AlIn2GaS6 (R3) was studied in HSE06@PBE, where its computed band-gap energy equals 1.9 eV.
SnSi₃O₈ (P2/m) (biaxially strained by +1.6% in the (001) plane, cell otherwise fixed) was studied in GGA-PBE, where its direction-averaged hole mass m_h (harmonic mean) equals 1.384 mₑ.
Within GGA-PBE, InGa₄AlSb₆ (P3m1) is found to have a computed band-gap energy of 0.0 eV.
YSc₂InN₄ (P4mm) (2.5 GPa) was studied in GGA-PBE, where its electron effective mass equals 0.27 mₑ.
Within PBE+D3, InAl₃N₄ (Pm) is found to have an electron effective mass of 0.24 mₑ.
LiLaAg₂ (P4/mmm) (+0.8% axial strain in the [110] direction) was studied in PW91, where its volume per atom equals 24 Å³ per atom.
Within GW (G0W0 from PBE), GaAl₃N₄ (P3m1) (+1.6% axial strain in the [0001] direction) is found to have a computed band-gap energy of 4.6 eV. In the lab, Al0.75Ga0.25N (alloy, wurtzite, P63mc) shows a band gap of 5.25 eV (film, 300 K, deep-UV photoluminescence).
cubic SrTiO₃ was studied in GGA-PBE, where its bulk modulus B equals 169 GPa. In the lab, it shows a bulk modulus of 174.1 GPa (adiabatic).
CsCdI₂Br (Pmmm) (+2.4% uniaxial deformation along [010], cell otherwise fixed) was studied in HSE06@PBE, where its computed band-gap energy equals 2.2 eV.
Within GGA-PBEsol, TiTa₈AlC₆ (P6̄m2) (biaxially strained by +2.4% in the (0001) plane, cell otherwise fixed) is found to have an average DOS within approximately ±0.4 eV of the Fermi level of 0.480 states/eV per atom, a spin polarization ratio near the Fermi energy of 2.59 %, a highest spin moment of any atom of 0.193 Bohr magnetons, an elastic strain energy of 26.94 meV atom⁻¹ and an average in-plane stress (tensile positive) of 13.39 GPa.
FeCoPtNi (Pmmm) was studied in PET-OMat-S (machine-learned potential) (remark: without LO-TO splitting), where its highest phonon wavenumber at q = 0 (without LO–TO splitting) equals 240 cm^-1.
Ga₄PAs₃ (P3m1) was studied in GFN1-xTB (tight binding), where its volume per atom equals 24 Å³ per atom.